Calculated properties

When Ruddlesden-Popper Sr2SnO4 in I4/mmm, #139 is calculated with GGA-PBEsol, the average volume per atom is 14.8 A^3/atom. When rhombohedral ordered Cd0.6Mg0.4Se0.8Te0.2 in R3m, #160 is calculated with PET-OMAD-S+D3(BJ) (machine-learned potential), the bulk modulus B0 is 50 GPa. Experiment gives AuVS2 (P63/mmc) at ambient pressure a volume of 16.49 Å³/atom (diffraction). We ran r²SCAN on rhombohedral AuVS2 in R-3m, #166 (at p = 15 GPa) and found that its average volume per atom is 15.1 A^3/atom. We ran PET-OMAD-S+D3(BJ) (machine-learned potential) on trigonal In2Al4As3P3 in P3m1, #156 and found that its lowest ω_opt(Γ) (< 0 if imaginary) is 31.23 cm-1. We ran r²SCAN on Ba2In2P2O in I4/mmm and found that its E_f is -0.98 eV atom⁻¹. We ran r²SCAN on orthorhombic Ir4CuPd3 in Fmm2, #42 and found that its average volume per atom is 14.2 A^3/atom. We ran r²SCAN on tetragonal Hf5Bi4 in I4/m, #87 ((001)-plane biaxial strain: -0.8%) and found that its a-axis length is 10.98 Å, its c is 3.882 Å, its ρ is 12.27 g/cc, its ⟨dNN⟩ is 3.001 Å, its minimum first-shell distance around Hf is 2.984 Å and its maximum first-shell bond length around hafnium is 3.882 Å. When Ni2P (P-62m) is measured, the formation enthalpy is -44 kcal/mol (298 K). When Ni2P in P42/mnm is calculated with r²SCAN, the E_f is -0.12 eV atom⁻¹.